{"compound": "HgZn2SeTe2", "space_group": "P3m1, No. 156", "system": "(11-20) facet, 6.4 Å film", "method": "PBE", "electron affinity [eV]": 3.4}
{"compound": "MgSnO2", "space_group": "P21/m", "system": "(010) surface, 7.0 Å film", "method": "LDA", "ionization energy [eV]": 4.9}
{"compound": "Al2PAs", "space_group": "P-4m2, No. 115", "method": "PBE", "energy of formation [eV/atom]": -0.6}
{"compound": "M'-YTaO4", "space_group": "P2/c, No. 13", "system": "(010) facet, 5.5 Å film", "method": "LDA", "electron affinity [eV]": 3.3}
{"compound": "Mg2Cd6S3Se5", "space_group": "Cm, No. 8", "method": "r2SCAN", "mean electron mass [m_e]": 0.15}
{"compound": "HfZrO4", "space_group": "Pmmn", "system": "(010) surface, 5.4 Å film", "method": "PBEsol", "electron affinity [eV]": 2.2}
{"compound": "RuIrBr6", "space_group": "P-31m", "system": "neutral Br interstitial, 24-atom cell, from the pure elements", "method": "PBE+D3(BJ)", "defect formation energy [eV]": 1.6}
{"compound": "Rb4HCl3", "space_group": "P4/mmm, No. 123", "method": "PBEsol", "lowest optical phonon at the zone centre (negative if imaginary) [cm⁻¹]": 27.73}
{"compound": "Mg2GeSiO6", "space_group": "Cc, No. 9", "method": "PBEsol", "energy of formation [eV/atom]": -2.6}
{"compound": "YAgTe2", "space_group": "P-421m, No. 113", "system": "(100) facet, 3.5 Å film", "method": "LDA", "ionization energy [eV]": 5.0}
{"compound": "K2LaScNb4O12", "space_group": "I4/mmm", "method": "PBE", "energy of formation [eV/atom]": -2.6}
{"compound": "WMoSe3Te", "space_group": "P3m1, No. 156", "system": "substitutional Sb on the Te site, 1 in 4", "method": "PBE", "remark": "doubtful: it includes the strain energy of another functional's geometry", "substitution energy [eV]": 1.1}
{"compound": "rock-salt MgO", "method": "PBEsol0", "calculated widest gap near the Fermi level [eV]": 7.163, "calculated gap between filled and empty levels [eV]": 7.163, "experimental value": "band gap = 7.8 eV (direct)"}
{"compound": "ilmenite-type LiNbO3", "system": "(10-11) facet, 13.0 Å film", "method": "HSE06@PBE", "calculated smallest direct gap [eV]": 5.595, "experimental value": "bulk LiNbO3 (R3c): smallest direct gap = 4.12 eV (optical absorption)"}
{"compound": "GdSc2InO6", "space_group": "P-3m1, No. 164", "method": "PBE", "net moment [μB/atom]": 0.7}
{"compound": "MoAl12", "space_group": "Im-3", "system": "(001) surface, 3.8 Å film", "method": "SevenNet-l3i5 (machine-learned potential)", "surface energy [J/m2]": 1.1}